DFT results

CdPb2O2I2 (C2/m) by vdW-DF-cx -> calculated lowest direct band-gap energy E_dir 2.280 eV
ordered Li0.5Na0.5AlSe2 (Fmm2) by M06-SX -> calculated band gap Eg 3.1 eV
MnCr4Ir4 (Imm2) by MACE-MPA-0 (machine-learned potential) (remark: not the ground state) -> frequency of the lowest Γ-point optical mode (negative values denote imaginary frequencies) 74.24 1/cm
Sr2LaMn2O7 (strontium lanthanum manganese oxide) (I4mm), ferromagnetic by r²SCAN -> heat of formation -2.9 eV per atom
S (C2/c), biaxial ε∥ = +0.75%, (100) plane by r²SCAN+D3(BJ) -> volume 25 Å3/atom; vs experimental value: unstrained S (Fddd): volume 25.76 Å³/atom (298 K, diffraction)
intermetallic Ti8CoPd3 (P4/mmm), biaxial ε∥ = +1%, (110) plane by MACE-MPA-0 (machine-learned potential) -> volume 16 Å3/atom
ordered Hf0.25Zr0.25Ti0.5Se2, sheet, +1% in-plane uniaxial strain perpendicular to the shortest lattice vector, other dimensions fixed by TASK -> electron affinity (EA) 5.2 eV
KErO2 (potassium erbium oxide) (R-3m), +1.6% [0001] uniaxial strain by r²SCAN -> largest local spin magnetic moment μ_spin 2.923 Bohr magnetons